{"formula": "GeS2", "sg": "I-42d", "case": "uniaxial strain ∥ [001]: +3%", "observed": "unstrained GeS2 (I-42d): a = 5.48, c = 9.143 Å (diffraction); unstrained GeS2 (orthorhombic, Fdd2): density = 2.94 g/cm³ (single crystal)", "xc": "hybrid DFT (HSE06)", "lattice constant a [Å]": 5.641, "lattice constant c [Å]": 9.281, "density [g/cm³]": 3.075, "mean distance to the nearest neighbour [Å]": 2.228, "shortest distance from S to its first shell of neighbours [Å]": 2.228, "longest distance from S to its first shell of neighbours [Å]": 2.228}
{"formula": "Ag3TeSe4", "sg": "Cmmm", "xc": "DFT (r2SCAN)", "lattice constant a [Å]": 7.928, "lattice constant b [Å]": 7.933, "lattice constant c [Å]": 5.608, "density [g/cm³]": 7.223, "mean distance to the nearest neighbour [Å]": 2.804, "shortest distance from Te to its first shell of neighbours [Å]": 2.804}
{"formula": "Lu2Sc6SbAs7", "sg": "Imm2", "case": "uniaxial strain ∥ [010]: -1%", "xc": "DFT (r2SCAN)", "lattice constant a [Å]": 7.923, "lattice constant b [Å]": 11.04, "lattice constant c [Å]": 7.921, "density [g/cm³]": 6.065, "mean distance to the nearest neighbour [Å]": 2.738, "shortest distance from Sb to its first shell of neighbours [Å]": 2.828}
{"formula": "NiPd7B4", "sg": "Cm", "xc": "DFT (r2SCAN)", "lattice constant a [Å]": 9.353, "lattice constant b [Å]": 6.251, "lattice constant c [Å]": 6.830, "density [g/cm³]": 9.473, "mean distance to the nearest neighbour [Å]": 2.065, "β of the conventional cell [°]": 132.0}
{"formula": "CrPt5", "sg": "P4/mmm", "xc": "DFT (r2SCAN)", "lattice constant a [Å]": 2.771, "lattice constant c [Å]": 11.76, "density [g/cm³]": 18.89, "mean distance to the nearest neighbour [Å]": 2.719}
{"formula": "Ba3IrO6", "sg": "C2/m", "case": "+1.2% biaxial strain parallel to (010)", "xc": "hybrid DFT (HSE06)", "lattice constant a [Å]": 10.59, "lattice constant b [Å]": 6.007, "lattice constant c [Å]": 6.373, "density [g/cm³]": 6.860, "mean distance to the nearest neighbour [Å]": 2.145, "shortest distance from Ir to its first shell of neighbours [Å]": 1.936}
{"formula": "Ga2In2P3As", "sg": "Cmm2", "case": "P1 ordering", "xc": "hybrid DFT (HSE06)", "lattice constant a [Å]": 8.114, "lattice constant b [Å]": 8.114, "lattice constant c [Å]": 5.712, "density [g/cm³]": 4.742, "mean distance to the nearest neighbour [Å]": 2.442}
{"formula": "SrCaPt4Sb4", "sg": "P4mm", "case": "+1.5% biaxial strain in the (001) plane", "xc": "DFT (r2SCAN)", "lattice constant a [Å]": 4.751, "lattice constant c [Å]": 10.34, "density [g/cm³]": 9.930, "mean distance to the nearest neighbour [Å]": 2.802, "shortest distance from Sb to its first shell of neighbours [Å]": 2.598, "longest distance from Sb to its first shell of neighbours [Å]": 2.716}
{"formula": "ordered Sn0.5Si0.125Ge0.375", "sg": "R3m", "case": "uniaxial strain ∥ [0001]: -0.75%", "xc": "DFT (r2SCAN)", "lattice constant a [Å]": 4.313, "lattice constant c [Å]": 42.23, "density [g/cm³]": 5.279, "mean distance to the nearest neighbour [Å]": 2.585, "shortest distance from Si to its first shell of neighbours [Å]": 2.579, "longest distance from Si to its first shell of neighbours [Å]": 2.600}
{"formula": "SbNiF6", "sg": "R-3", "case": "at 1.5 GPa", "xc": "DFT (r2SCAN)", "lattice constant a [Å]": 5.025, "lattice constant c [Å]": 14.12, "density [g/cm³]": 4.749, "mean distance to the nearest neighbour [Å]": 1.988, "shortest distance from Ni to its first shell of neighbours [Å]": 1.983, "longest distance from Ni to its first shell of neighbours [Å]": 1.983}
{"formula": "CoIn3", "sg": "P42/mnm", "observed": "a = 6.829, c = 7.094 Å (diffraction)", "xc": "DFT (r2SCAN)", "lattice constant a [Å]": 6.811, "lattice constant c [Å]": 7.083, "density [g/cm³]": 8.154, "mean distance to the nearest neighbour [Å]": 2.596, "shortest distance from In to its first shell of neighbours [Å]": 2.584, "longest distance from In to its first shell of neighbours [Å]": 2.703}
{"formula": "SnPt3Te8", "sg": "P2/m", "case": "-1.5% biaxial strain parallel to (010)", "xc": "DFT (r2SCAN)", "lattice constant a [Å]": 6.943, "lattice constant b [Å]": 4.099, "lattice constant c [Å]": 11.50, "density [g/cm³]": 8.754, "mean distance to the nearest neighbour [Å]": 2.721, "shortest distance from Sn to its first shell of neighbours [Å]": 2.891}
{"formula": "Ni2CoCuIn2", "sg": "P3m1", "xc": "DFT-PBEsol", "lattice constant a [Å]": 4.223, "lattice constant c [Å]": 5.205, "density [g/cm³]": 9.700, "mean distance to the nearest neighbour [Å]": 2.541, "shortest distance from Cu to its first shell of neighbours [Å]": 2.589, "longest distance from Cu to its first shell of neighbours [Å]": 2.940}
{"formula": "Ba4Sr3MgGe4", "sg": "Pm", "xc": "hybrid DFT (HSE06)", "lattice constant a [Å]": 8.515, "lattice constant b [Å]": 5.126, "lattice constant c [Å]": 9.551, "density [g/cm³]": 4.491, "mean distance to the nearest neighbour [Å]": 3.230, "β of the conventional cell [°]": 91.68}
{"formula": "ordered Sn0.5Ge0.5Pb3", "sg": "Pmm2", "case": "at a pressure of 1 GPa", "xc": "DFT (r2SCAN)", "lattice constant a [Å]": 4.698, "lattice constant b [Å]": 4.715, "lattice constant c [Å]": 13.54, "density [g/cm³]": 7.944, "mean distance to the nearest neighbour [Å]": 2.866, "shortest distance from Pb to its first shell of neighbours [Å]": 2.780}
{"formula": "TiVWCo9", "sg": "R3m", "case": "-3.6% biaxial strain parallel to (11-20)", "xc": "DFT (r2SCAN)", "lattice constant a [Å]": 4.908, "lattice constant c [Å]": 17.57, "density [g/cm³]": 10.70, "mean distance to the nearest neighbour [Å]": 2.386, "shortest distance from W to its first shell of neighbours [Å]": 2.444, "longest distance from W to its first shell of neighbours [Å]": 2.580}
{"formula": "PbZnSSe", "sg": "R3m", "case": "at a pressure of 2 GPa", "xc": "r²SCAN+rVV10", "lattice constant a [Å]": 3.901, "lattice constant c [Å]": 71.11, "density [g/cm³]": 6.119, "mean distance to the nearest neighbour [Å]": 2.509, "shortest distance from Se to its first shell of neighbours [Å]": 2.388, "longest distance from Se to its first shell of neighbours [Å]": 2.793}
{"formula": "IrPd2Ge4", "sg": "P-1", "xc": "DFT (r2SCAN)", "lattice constant a [Å]": 3.309, "lattice constant b [Å]": 6.351, "lattice constant c [Å]": 6.382, "density [g/cm³]": 9.866, "mean distance to the nearest neighbour [Å]": 2.505, "shortest distance from Ge to its first shell of neighbours [Å]": 2.491}
{"formula": "Zn2Ga3AlO8", "sg": "R-3m", "xc": "DFT (r2SCAN)", "lattice constant a [Å]": 5.874, "lattice constant c [Å]": 14.27, "density [g/cm³]": 5.785, "mean distance to the nearest neighbour [Å]": 1.948, "shortest distance from Ga to its first shell of neighbours [Å]": 1.979, "longest distance from Ga to its first shell of neighbours [Å]": 1.996}
{"formula": "ordered Hg0.5Mg0.5S", "sg": "R3m", "xc": "DFT (r2SCAN)", "lattice constant a [Å]": 4.107, "lattice constant c [Å]": 19.95, "density [g/cm³]": 4.939, "mean distance to the nearest neighbour [Å]": 2.479}
{"formula": "In6Se5S", "sg": "P3m1", "xc": "r²SCAN+D3(BJ)", "lattice constant a [Å]": 3.999, "lattice constant c [Å]": 25.14, "density [g/cm³]": 5.322, "mean distance to the nearest neighbour [Å]": 2.624}
{"formula": "NdPt2SiGe", "sg": "I4mm", "xc": "DFT-PBEsol", "lattice constant a [Å]": 4.189, "lattice constant c [Å]": 10.19, "density [g/cm³]": 11.80, "mean distance to the nearest neighbour [Å]": 2.577, "shortest distance from Si to its first shell of neighbours [Å]": 2.426, "longest distance from Si to its first shell of neighbours [Å]": 2.427}
{"formula": "TaSe2", "sg": "R-3m", "case": "-0.8% biaxial strain parallel to (0001)", "observed": "unstrained TaSe2 (3R, R-3m): a = 3.428, c = 19.1 Å (phase reported at Ta excess x 0.03-0.25); unstrained TaSe2 (CdCl2 type, R-3m): density = 8.593 g/cm³ (powder, X-ray density)", "xc": "r²SCAN+D3(BJ)", "lattice constant a [Å]": 3.454, "lattice constant c [Å]": 19.28, "density [g/cm³]": 8.474, "mean distance to the nearest neighbour [Å]": 2.587, "shortest distance from Se to its first shell of neighbours [Å]": 2.587, "longest distance from Se to its first shell of neighbours [Å]": 2.587}
{"formula": "LaRhGa", "sg": "P-62m", "xc": "DFT-PBEsol", "lattice constant a [Å]": 7.072, "lattice constant c [Å]": 4.164, "density [g/cm³]": 8.606, "mean distance to the nearest neighbour [Å]": 2.784}